PET-MAD-S 1.6 (machine-learned potential) run on Cs2SnBr3I3 (Fmm2) finished: formation energy per atom = -1.40 eV atom⁻¹
PBE run on 2H-CuAlO2 (P6_3/mmc) finished: static k value = 9.6; vs observed: CuAlO2 (R-3m): static permittivity 5.5 (single crystal, along c, polarized infrared reflectance)
PBE run on Ni3Al4 (C2/m), uniaxial strain ε = -2% along [010] finished: electronic density of states near the Fermi level (within about 0.2 eV) = 0.480 states/eV per atom
HSE06 run on LaSc2S4Cl (P4/mmm) finished: calculated smallest direct gap = 1.525 eV
r²SCAN run on Ga3P2Sb (P2/m), lattice parameters set to Ga3As2Sb values finished: electronic density of states near the Fermi level (within about 0.4 eV) = 0.465 states/eV per atom
MACE-MPA-0 (machine-learned potential) run on Th2Pd (I4/mcm) finished: elastic constant C44 = 30.78 GPa, Poisson's ratio from the Hill-averaged bulk and shear moduli = 0.356, polycrystalline longitudinal sound velocity = 3.115 km/s, shear sound speed (polycrystalline) = 1.473 km/s, Θ_D (elastic) = 165.5 K
LDA run on ZrHfSi2 (P21/m) finished: electronic density of states near the Fermi level (within about 0.2 eV) = 0.249 states/eV per atom
PBEsol run on ZrSSe, free-standing 2D crystal (remark: without LO-TO splitting) finished: maximum zone-center phonon frequency (no LO-TO splitting) = 320 cm-1
PW91 run on Pb2CuWO6 (I4/m), uniaxial strain ε = +3% along [001] (remark: doubtful: the run may have ended in a false, metastable or unconverged electronic or spin state) finished: electronic density of states near the Fermi level (within about 0.2 eV) = 0.288 states/eV per atom, maximum local spin moment = 0.000 Bohr magnetons
PBE run on Ni (I4/mmm) (remark: doubtful: the cell is unstable against strain in DFT) finished: elastic constant C11 = 163.1 GPa, elastic constant C12 = 242.8 GPa, elastic constant C13 = 156.7 GPa, elastic constant C33 = 307.2 GPa, elastic constant C44 = 135.0 GPa
RPBE run on GeTe, free-standing 2D crystal finished: EA = 3.28 eV
RPBE run on AlB3N2P2 (P3m1), at 1 GPa finished: electronic density of states near the Fermi level (within about 0.2 eV) = 0.160 states/eV per atom